Simulation summary

We ran DFT (LDA) on a (110)-oriented Ru2NbTi surface (Fm-3m) (4.4 Å film) and found that its calculated energy gap is 0.00 eV.
When a (110)-oriented FeTaSc surface (Fmmm) (6.8 Å film) is calculated with DFT-PBEsol (remark: doubtful), the calculated energy gap is 0.00 eV.
When AuPd (R-3m) is calculated with DFT-r2SCAN, the calculated energy gap is 0.00 eV.
We ran DFT-HSE06 on Sn2HfSiO8 (C2) and found that its calculated energy gap is 5.02 eV.
When AlIn2AsSb2 (Cm) is calculated with r2SCANh, the calculated energy gap is 0.96 eV.
We ran PBE0@PBE on a (11-20)-oriented Ge3SSeTe surface (P3m1) (9.9 Å film) and found that its calculated energy gap is 1.55 eV.
We ran DFT-r2SCAN on InAl5N6 (C2/m) and found that its calculated energy gap is 4.19 eV.
When ordered Mg0.5Cd0.5Cl2 (C2/m) is calculated with HSE06@PBE, the calculated energy gap is 5.25 eV.
We ran HSE03 on a sheet of PbGeBr2I2 (P2/m) (2 layers) and found that its calculated energy gap is 2.66 eV.
We ran r2SCAN+D3(BJ) on a 2D slab of ordered In0.5Ga0.5Se (R3m) (1 layer) and found that its calculated energy gap is 2.03 eV.
When Rb2SiBrI5 (I4mm) is calculated with DFT-PBE, the calculated energy gap is 0.23 eV.
In experiments on bulk In2O3 (corundum (α), R-3c), the optical gap is 3.7 eV. We ran HSE06@PBE on a (0001)-oriented corundum-type In2O3 surface (4.9 Å film) and found that its calculated energy gap is 2.60 eV.
We ran RPBE on a (110)-oriented SnZrSe4 surface (Imma) (8.2 Å film) and found that its calculated energy gap is 0.37 eV.
Experimentally, TaP (I41md) has a band gap of 0 eV (metallic, no gap). When TaP (Fdd2) is calculated with HSE03, the calculated energy gap is 0.00 eV.
Experimentally, bulk ZnO (P63mc) has a band gap of 3.24 eV (powder, diffuse reflectance). When a (10-10)-oriented ZnO surface (11.4 Å film) is calculated with HSE06@PBE, the calculated energy gap is 2.49 eV.
As measured, bulk In (phase not stated) has a band gap of 0 eV (a metal, no gap). We ran DFT-PBE on a (10-11)-oriented In surface (R-3m) (8.6 Å film) and found that its calculated energy gap is 0.00 eV.
We ran DFT-HSE06 on a sheet of Ge2TeSe and found that its calculated energy gap is 1.39 eV.
We ran DFT-PBE on Si2GeO6 (C222) and found that its calculated energy gap is 4.68 eV.
We ran rev-vdW-DF2 on a 2D slab of ZrHf2S4Se2 (C2/m) (1 layer) and found that its calculated energy gap is 0.83 eV.
When a (11-20)-oriented ordered AlAs0.8Sb0.2 surface (R3m) (8.2 Å film) is calculated with DFT (LDA), the calculated energy gap is 0.87 eV.
In the lab, bulk Fe2O3 (α, R-3c) shows a band gap of 2.2 eV (pure). We ran PBE+U on a (0001)-oriented Fe2O3 surface (R-3c) (8.8 Å film) and found that its calculated energy gap is 0.00 eV.
Experimentally, bulk NbLiO3 (R3c) has a band gap of 3.76 eV (powder, diffuse reflectance). When a (10-11)-oriented ilmenite-type NbLiO3 surface (R-3) (17.3 Å film) is calculated with HSE06@PBE, the calculated energy gap is 5.59 eV.
When a (010)-oriented GaIn2AsSb2 surface (Imm2) (19.9 Å film) is calculated with DFT-PBEsol, the calculated energy gap is 0.00 eV.
We ran DFT-r2SCAN on a (010)-oriented ordered Mg1.5Zn0.5In surface (P-62m) (5.0 Å film) and found that its calculated energy gap is 0.00 eV.
We ran DFT-HSE06 on the (010) surface of AlBN2 (Pmc21) (5.0 Å film) and found that its calculated energy gap is 3.38 eV.
When a 2D slab of ordered Hf0.5Zr0.5S2 (C2/m) (2 layers) is calculated with GLLB-SC, the calculated energy gap is 2.14 eV.
As measured, GaP (wurtzite, P63mc) has a band gap of 2.13 eV (nanostructure, 4 K). We ran HSE06@PBE on a (10-10)-oriented wurtzite GaP surface (13.4 Å film) and found that its calculated energy gap is 2.06 eV.
Measurements on bulk GaAgTe2 (chalcopyrite, I-42d) find a band gap of 1.32 eV (direct). We ran DFT-HSE06 on a (110)-oriented chalcopyrite GaAgTe2 surface (8.9 Å film) and found that its calculated energy gap is 1.99 eV.
In experiments on GeO2 (P3221), the band gap is 6.6 eV (hexagonal, quartz type). We ran DFT-HSE06 on alpha-quartz GeO2 and found that its calculated energy gap is 4.90 eV.
Measurements on bulk CdSe (zincblende, F-43m) find a band gap of 1.7 eV (300 K). We ran optB88-vdW on a (110)-oriented sphalerite-type CdSe surface (11.0 Å film) and found that its calculated energy gap is 1.10 eV.
When BN (hexagonal, P63/mmc) is measured, the band gap is 5.96 eV (indirect). When w-BN (P63mc) is calculated with DFT (LDA), the calculated energy gap is 4.93 eV.
We ran DFT-HSE06 on Sn2TeSSe2 (P2/m) (remark: doubtful: the step to a band edge, which was taken from another method's bands, may not hold here) and found that its calculated energy gap is 0.26 eV.